{"formula": "monoclinic Hf₂PtGe", "sg": "#11", "xc": "HISS", "volume [Å³ per atom]": 18.9}
{"formula": "rhombohedral Pt₃Cu₄", "sg": "#160", "xc": "EAM (force field)", "volume [Å³ per atom]": 13.0}
{"formula": "triclinic C₂H₆N₁₀S₂", "sg": "#2", "xc": "r2SCAN+D3(BJ)", "volume [Å³ per atom]": 10.4}
{"formula": "monoclinic Cd₃Hg₂ZnTe₆", "sg": "#8", "case": "-3% isotropic strain within the (001) plane", "xc": "GGA-PBEsol", "volume [Å³ per atom]": 32.1}
{"formula": "CdGa4Se7", "sg": "C2/c", "xc": "r2SCAN meta-GGA", "volume [Å³ per atom]": 26.6}
{"formula": "ZrAuIn", "sg": "P-43m", "xc": "GGA-PBEsol", "volume [Å³ per atom]": 22.9}
{"formula": "triclinic NbV₃O₁₀", "sg": "#1", "xc": "HSE06 hybrid DFT", "volume [Å³ per atom]": 13.3}
{"formula": "tetragonal Au₂MnGeSe₄", "sg": "#121", "xc": "PET-OMat-S (machine-learned potential)", "volume [Å³ per atom]": 25.8}
{"formula": "tetragonal Gd₂MoO₆", "sg": "#121", "case": "under 12 GPa", "xc": "GGA-PBEsol", "volume [Å³ per atom]": 13.4}
{"formula": "Mn3FeCo4", "sg": "Pmmm", "xc": "MEAM (force field)", "volume [Å³ per atom]": 11.4}
{"formula": "YLuAu6", "sg": "Pmm2", "case": "+0.75% uniaxial strain along [001]", "xc": "PET-OMat-S (machine-learned potential)", "volume [Å³ per atom]": 19.8}
{"formula": "orthorhombic C₃H₇NO₂Se", "sg": "#19", "xc": "MACE-MPA-0+D3(BJ) (machine-learned potential)", "volume [Å³ per atom]": 9.9}
{"formula": "scheelite-type CaMoO₄", "sg": "#88", "xc": "PET-OMat-S (machine-learned potential)", "volume [Å³ per atom]": 13.4, "experiment": "volume 12.99 Å³/atom (298 K, diffraction)"}
{"formula": "tetragonal La₂SbO₂", "sg": "#139", "xc": "SevenNet-l3i5 (machine-learned potential)", "volume [Å³ per atom]": 23.2}
{"formula": "tetragonal CuAl₈", "sg": "#139", "xc": "HSE06 hybrid DFT", "volume [Å³ per atom]": 15.7}
{"formula": "zinc blende MgSe", "sg": "#216", "case": "-1.5% isotropic strain within the (001) plane", "xc": "DFT-LDA", "volume [Å³ per atom]": 25.1}
{"formula": "triclinic C₉H₅N", "sg": "#2", "case": "under 1 GPa", "xc": "rVV10", "volume [Å³ per atom]": 10.1, "experiment": "C9H5N (P-1) at ambient pressure: volume 11.57 Å³/atom (173 K, diffraction)"}
{"formula": "orthorhombic BAl₃Sb₂As₂", "sg": "#35", "xc": "GGA-PBEsol", "volume [Å³ per atom]": 23.2}
{"formula": "CaZn3O4", "sg": "Cm", "xc": "GGA-PBEsol", "volume [Å³ per atom]": 13.0}
{"formula": "tetragonal Ca₂SnSiP₄", "sg": "#82", "xc": "GGA-PBEsol", "volume [Å³ per atom]": 23.2}
{"formula": "tetragonal La₂ZnSb₄", "sg": "#115", "xc": "GGA-PBEsol", "volume [Å³ per atom]": 27.6}
{"formula": "trigonal HfVSe₃Te", "sg": "#156", "xc": "r2SCAN+rVV10", "volume [Å³ per atom]": 24.6}
{"formula": "MgGeSbAs", "sg": "C2", "case": "C2 order with 67% unlike pairs", "xc": "MACE-MPA-0 (machine-learned potential)", "volume [Å³ per atom]": 28.6}
{"formula": "MgAu8", "sg": "I4/mmm", "xc": "EAM (force field)", "volume [Å³ per atom]": 17.3}
{"formula": "hcp Ta", "xc": "DFT-LDA", "volume [Å³ per atom]": 17.7, "experiment": "Ta (P-421m): volume 18.44 Å³/atom (295 K, diffraction)"}
{"formula": "rhombohedral Mg₃ZnV₂O₈", "sg": "#166", "case": "under uniaxial strain of +1.2% in the [0001] direction", "xc": "GGA-PBEsol", "volume [Å³ per atom]": 10.4}
{"formula": "orthorhombic KAg₂PSe₄", "sg": "#23", "xc": "SevenNet-l3i5 (machine-learned potential)", "volume [Å³ per atom]": 27.2}
{"formula": "HfZr3STe7", "sg": "P3m1", "xc": "rev-vdW-DF2", "volume [Å³ per atom]": 28.9}
{"formula": "Cd4SSe2Te", "sg": "P-4m2", "xc": "GGA-PBEsol", "volume [Å³ per atom]": 28.7}
{"formula": "Zr4PbC2Se", "sg": "P-6m2", "xc": "r2SCAN+rVV10", "volume [Å³ per atom]": 17.5}
{"formula": "Hf2Ta2S5Se3", "sg": "P3m1", "case": "at 3 GPa", "xc": "rev-vdW-DF2", "volume [Å³ per atom]": 20.1}
{"formula": "zinc-blende CdTe", "sg": "F-43m", "xc": "CHGNet 0.3.0 (machine-learned potential)", "volume [Å³ per atom]": 36.5, "experiment": "volume 34.01 Å³/atom (diffraction)"}